Calculated properties

Calculations on $\mathrm{Sr_{La}}$ in lanthanum yttrium ruthenium silicide LaYRu$_{2}$Si$_{2}$ [P4mm] (25% Sr substitution) with SCAN yield a density of states N(E) averaged over approximately E$_{F}$ ± 0.4 eV of 0.585 states/eV per atom.

With DFT-r2SCAN, we obtain for ScRu2CoGa4 [R-3m] a density of states N(E) averaged over approximately E$_{F}$ ± 0.4 eV of 0.380 states/eV per atom.

Calculations on intermetallic ZrMnRh$_{2}$(110) surface [Fm-3m] (4.4 Å thick film) with DFT-HSE06 yield a magnetization M of 1.17 μB/atom.

Calculations on intermetallic CoPt$_{5}$(10-10) surface [P-62m] (12.3 Å thick film) with WC (remark: doubtful: it includes the strain energy of another functional's geometry) yield a surface energy of 2.41 J/m2.

Calculations on $\mathrm{Na_{Mg}}$ in magnesium gallium oxide MgGa$_{4}$O$_{7}$ [C2/c] (site fraction 1/4) with DFT-r2SCAN yield a theoretical largest eigenvalue gap in the neighborhood of the Fermi level of 3.129 eV and a theoretical occupied-unoccupied gap of 0.000 eV.

With DD-PBE0, we obtain for a neutral Ga-on-Al antisite (site 3 of 3) in InGa3Al3N7 [R3m] (42-atom cell) a theoretical largest eigenvalue gap in the neighborhood of the Fermi level of 2.520 eV and a theoretical occupied-unoccupied gap of 2.520 eV.

With DFT-PBEsol, we obtain for As substituting for Ge (site 2 of 6) in Ge6Si5C [Pm] (1 in 12) a substitutional energy of 0.06 eV.

Calculations on Cu substituting for Ge (4-fold site) in Ge3N4 [I41/amd] (1 in 12) with DFT-HSE06 (remark: doubtful: it includes the strain energy of another functional's geometry) yield a substitutional energy of 5.93 eV.

Calculations on $\mathrm{Sb_{Sn}}$ (site 4 of 4) in intermetallic Ag$_{9}$Cu$_{3}$Sn$_{4}$ [Pm] (site fraction 1/8) with SCAN+rVV10 yield a density of states N(E) averaged over approximately E$_{F}$ ± 0.4 eV of 0.271 states/eV per atom.

Calculations on N$_{3}$PZn$_{2}$ [Cmc2$_{1}$] with r2SCANh yield a theoretical largest eigenvalue gap in the neighborhood of the Fermi level of 3.989 eV and a theoretical occupied-unoccupied gap of 3.989 eV. In experiments on it, the band gap is 3.8 eV (powder, 295 K, diffuse reflectance).

With DFT-r2SCAN, we obtain for $\mathrm{Ga_{In}}$ (next to 2 P and 2 S) in CuIn$_{3}$P$_{2}$S$_{2}$ [P-4m2] (site fraction 1/12) an a-axis lattice constant of 4.061 angstrom, a lattice constant c of 11.20 angstrom, an average distance from the dopant site to its 4 nearest neighbors of 2.363 angstrom and a relative change in volume per atom of -1.554 %.

With DFT-r2SCAN, we obtain for Pt$_{3}$SeTe$_{5}$(10-10) surface [P31m] (12.1 Å thick film) a work function φ of 4.89 eV.

Calculations on intermetallic Y$_{5}$PdIn$_{4}$ [P4/mmm] with DFT-r2SCAN yield a density of states N(E) averaged over approximately E$_{F}$ ± 0.2 eV of 0.515 states/eV per atom.

With HISS, we obtain for the strontium magnesium silicide SrMgSi [Pnma] a theoretical largest eigenvalue gap in the neighborhood of the Fermi level of 0.494 eV and a theoretical occupied-unoccupied gap of 0.494 eV.

With rMS-RPBEl, we obtain for α-silver vanadium trioxide(001) surface [C2/c] (10.6 Å thick film) (remark: doubtful: it includes the strain energy of another functional's geometry) a surface energy of 0.21 J/m2.

Calculations on BrClHTl(010) surface [Cm] (10.0 Å thick film) with DFT-HSE06 yield a theoretical electronic band gap of 4.52 eV.

With r2SCAN+D3(BJ), we obtain for monoclinic lanthanum orthotantalate (remark: doubtful: it includes the strain energy of another functional's geometry) a formation energy from the elements of -3.55 eV atom⁻¹.

With DFT-PBEsol, we obtain for the hafnium gallium nitride Hf$_{3}$GaN [Cmcm] a Debye temperature derived from elastic moduli of 371.7 K.

Calculations on $\mathrm{Hf_{Zr}}$ in ZrMo$_{2}$O$_{8}$ (zirconium(IV) molybdate) [C2/m] (site fraction 1/4) with DFT-HSE06 (remark: doubtful: the cells may differ in a second way, such as a distortion that only some of them made, so their differences needn't come from the stated change) yield a theoretical largest eigenvalue gap in the neighborhood of the Fermi level of 4.648 eV and a theoretical occupied-unoccupied gap of 4.648 eV.

With DFT-HSE06, we obtain for $\mathrm{Ru_{Bi}}^{0}$ in intermetallic Zr$_{6}$RuBi$_{2}$ [P31m] (27-atom cell, chemical potentials of the pure elements) (remark: doubtful: it includes the strain energy of another functional's geometry) a formation energy E$_{f}$ of 1.50 eV.

With r2SCAN+SOC, we obtain for a neutral B vacancy in V5GaB2 [I4/mcm] (32-atom cell) a density of states N(E) averaged over approximately E$_{F}$ ± 0.4 eV of 0.668 states/eV per atom.

With DFT-r2SCAN, we obtain for $\mathrm{V_{Pd}}^{0}$ (site 1 of 3) in strontium palladium tin antimonide Sr$_{2}$Pd$_{4}$SnSb$_{3}$ [P-4m2] (30-atom host supercell) a density of states N(E) averaged over approximately E$_{F}$ ± 0.4 eV of 0.477 states/eV per atom.

With r2SCAN+rVV10, we obtain for $\mathrm{Ge_{Si}}$ in zinc orthosilicate-V (site fraction 1/4) a substitutional energy of 3.35 eV.

Calculations on a neutral Al vacancy (site 2 of 3) in In3GaAl3As7 [Imm2] (28-atom cell) with DFT-HSE06 yield a theoretical largest eigenvalue gap in the neighborhood of the Fermi level of 0.700 eV and a theoretical occupied-unoccupied gap of 0.000 eV.